Simulation summary

At the HSE06@PBE level, a sheet of WSe2 shows a calculated energy band gap of 2.3 eV.
According to HSE06@PBE, ordered Mg₀.₅Zn₀.₅O (Fmm2) has a calculated energy band gap of 3.6 eV. Measurements on Mg0.5Zn0.5O (alloy) find a band gap of 4.5 eV (film).
At the BLYP level, spinel cobalt orthosilicate (+1% (001) biaxial strain) shows a calculated energy band gap of 0.0 eV.
According to DFT-PBEsol, Fe2Co3Pt3 (P4mm) (-1% uniaxial strain along [100]) has a calculated energy band gap of 0.0 eV.
According to HSE06@PBE, GaIn2BP4 (Pm) (+4.5% shear strain between [010] and [001]) has a calculated energy band gap of 0.8 eV.
According to LAK, calcium disilicide (Fm-3m) has a calculated energy band gap of 0.0 eV. Experiment gives CaSi2 (6-layer polytype, R-3m) a band gap of 0 eV (metallic, no gap).
At the r2SCAN+D3(BJ) level, CsBi₂ intermetallic (Fd-3m) shows a calculated energy band gap of 0.0 eV. In experiments on it, the band gap is 0 eV (a metal, no gap).
According to DFT-PBEsol, Sc2In2GaN5 (Cm) has a calculated energy band gap of 1.7 eV.
At the SCAN level, Ni₃Sn intermetallic (Fm-3m) shows a calculated energy band gap of 0.0 eV. In experiments on Ni3Sn (P63/mmc), the band gap is 0 eV (a metal, no gap).
According to DFT-r2SCAN, B1 indium nitride has a calculated energy band gap of 0.4 eV. Experimentally, InN (P63mc) has a band gap of 0.7 eV (approximate).
According to r2SCAN+D3(BJ), bismuth selenoiodide (Pnma) (in the unit cell of BiSI) has a calculated energy band gap of 1.8 eV. Experiment gives unstrained BiSeI (SbSI type, Pnma) a band gap of 1.32 eV.
At the GW (G0W0 from PBE) level, FeSi-type RuGe (+2% (111) biaxial strain) (remark: doubtful: the step to a band edge, which was taken from another method's bands, may not hold here) shows a calculated energy band gap of 0.2 eV. Experiment gives unstrained RuGe (B20 cubic, P213) a band gap of 0.15 eV (ceramic, electrical resistivity).